Computed values

Crystal & Space group & Case & Method & Remark & Result & experiment \\
\hline
Ir$_7$Cr$_3$ & No. 12 & - & MACE-MPA-0 (machine-learned potential) & - & volume 13.9 Å³/atom & - \\
ordered Zn$_{0.25}$Hg$_{0.75}$Se$_{0.5}$Te$_{0.5}$ & No. 35 & - & HSE06 & doubtful: it includes the strain energy of another functional's geometry & formation energy -0.38 eV/atom & - \\
In$_3$NP$_2$ & No. 156 & under biaxial strain of +1.6% in the (0001) plane & SevenNet-l3i5 (machine-learned potential) & - & energy relative to the unstrained cell 4.459 meV/atom; mean in-plane stress, positive in tension 1.971 GPa & - \\
Sc5Bi4Se & I4/mmm & - & SevenNet-0 (machine-learned potential) & without LO-TO splitting & highest zone-center phonon frequency 232 cm-1 & - \\
Cu$_2$BeGeS$_4$ & No. 82 & - & r²SCAN & - & volume 17.1 Å³/atom & - \\
ZrSe3 & Cmcm & -1% biaxial strain in the (010) plane & GFN1-xTB (tight binding) & doubtful: it relaxed to a cell whose proportions differ from the given one's by over 8% & volume 21.4 Å³/atom & unstrained ZrSe3 (P21/m): volume 23.89 Å³/atom (diffraction) \\
MgLaNi2In2 & P-3m1 & - & GGA-PBEsol & - & volume 20.0 Å³/atom & - \\
TiNi5 & Cmmm & -1.5% biaxial strain in the (001) plane & r2SCAN+rVV10 & - & volume 10.8 Å³/atom & - \\
CuKF$_6$ & No. 148 & - & HSE06 & - & elastic constant C44 5.73 GPa; longitudinal speed of sound in a polycrystal 2.582 km/s; transverse speed of sound in a polycrystal 1.336 km/s; elastic Debye temperature 181.3 K & - \\
Tl$_3$SeO$_3$F$_3$ & No. 160 & - & GGA-PBEsol & doubtful: two programs disagree under PBEsol & onset of strong absorption (10 per μm) 1.748 eV; refractive index at 589 nm 2.508; extinction coefficient at 589 nm 1.149 & - \\
Nb2AlN & P63/mmc & +2.4% biaxial strain in the (10-10) plane, other dimensions held & r²SCAN & - & mean distance to the nearest neighbour 2.386 Å; shortest distance from N to its first shell of neighbours 2.212 Å; longest distance from N to its first shell of neighbours 2.225 Å & - \\
ordered Mg$_{0.5}$Zn$_{0.5}$S & No. 115 & under biaxial strain of +1.5% in the (001) plane & evGW0@PBEsol & - & theoretical smallest direct gap 4.117 eV & - \\
CdZrO$_3$ (cadmium zirconate) & No. 148 & at the lattice parameters of NiZrO$_3$ & HSE12s & - & theoretical smallest direct gap 6.048 eV & - \\
NbTaZnBa$_3$O$_9$ & No. 156 & - & MACE-MPA-0 (machine-learned potential) & - & bulk modulus 129 GPa & - \\
hematophanite (Fe$_3$Pb$_4$O$_8$Cl) & - & - & WC & doubtful: the average over energy may be far from the value at the Fermi level itself, and can even change the other way & density of states within about 0.4 eV of the Fermi level 0.368 states/eV per atom & - \\
TlNiSe & No. 12 & - & HISS & - & density of states within about 0.2 eV of the Fermi level 0.115 states/eV per atom & - \\
GeBi$_2$Sb$_2$Se$_7$ & No. 164 & - & HSE06 & - & theoretical smallest direct gap 0.587 eV; hole mass (harmonic mean over directions) 0.246 m_e & - \\
Au$_2$ZnRh$_2$Y$_3$ & No. 40 & - & r²SCAN & - & lattice constant a 7.500 Å; lattice constant b 12.27 Å; lattice constant c 7.159 Å; density 9.400 g/cm³; mean distance to the nearest neighbour 2.733 Å; shortest distance from Au to its first shell of neighbours 2.749 Å & - \\
AuCuBi2O2Se2 & P-4m2 & - & LAK & - & volume 19.4 Å³/atom & - \\
InFe$_4$Ti & No. 216 & under biaxial strain of +0.8% in the (111) plane & OFR2 & doubtful & net magnetic moment 1.06 μB/atom & - \\
ZnSiO$_3$ (zinc metasilicate) & No. 72 & -2% uniaxial deformation along [001] & GGA-PBEsol & - & lowest optical phonon at the zone centre (negative if imaginary) -31.49 cm⁻¹; mean electronic relative permittivity 2.702; long-wavelength refractive index (mean over directions) 1.644 & unstrained ZnSiO3 (amorphous): refractive index 1.65 (at 589 nm) \\
Fe9Co2Ni & P4/mmm & - & HSE06 & - & density of states within about 0.4 eV of the Fermi level 0.315 states/eV per atom; spin polarisation near the Fermi level -21.59 %; shear modulus (Hill average) 93.33 GPa; Young's modulus (Hill average) 234.6 GPa; elastic constant C11 314.5 GPa; elastic constant C12 62.02 GPa & - \\
C$_4$H$_{12}$Br$_6$O$_4$Ta$_2$ & No. 2 & at a pressure of 0.5 GPa & HSE12+SOC & doubtful & hole mass (harmonic mean over directions) 4.871 m_e & - \\
GaRhLi$_2$ & No. 216 & (001) plane strained biaxially by +2.4%, remaining dimensions unchanged & rev-vdW-DF2 & - & lowest optical phonon at the zone centre (negative if imaginary) 160.4 cm⁻¹ & - \\
BSe (boron monoselenide) & No. 166 & - & PBEsol+D3 & - & hole mass (harmonic mean over directions) 0.602 m_e & - \\
Sc3GaSe3S3 & R3 & on the lattice of Sc3InSe3S3 & HSE06 & - & theoretical smallest direct gap 2.226 eV & - \\
Cu$_4$RbFr$_3$ & No. 47 & under biaxial strain of -0.5% in the (001) plane & r²SCAN & - & longest distance from Cu to its first shell of neighbours 4.407 Å & - \\
AuIF$_6$ & No. 225 & - & vdW-DF3-opt2 & - & mean electron effective mass 0.55 m_e & - \\
Fe$_2$Ca$_3$O$_5$Br$_2$ & No. 139 & (001) plane strained biaxially by -4.5%, remaining dimensions unchanged & rev-vdW-DF2 & doubtful & energy relative to the unstrained cell 45.66 meV/atom; mean in-plane stress, positive in tension -11.21 GPa & - \\
β-gallium monosulfide & No. 194 & +1.5% strain along the [11$\bar{2}$0] axis, no transverse cell relaxation & r2SCAN0 & - & theoretical band gap 3.27 eV & unstrained GaS (P63/mmc): band gap 2.5 eV \\
ordered Cd$_{0.5}$Hg$_{0.5}$MnS$_2$ & No. 121 & - & r²SCAN & - & volume 23.9 Å³/atom & - \\
C$_9$H$_3$Cl$_2$NO$_2$S & No. 15 & at a pressure of 1.5 GPa & rVV10 & - & theoretical smallest direct gap 2.530 eV & - \\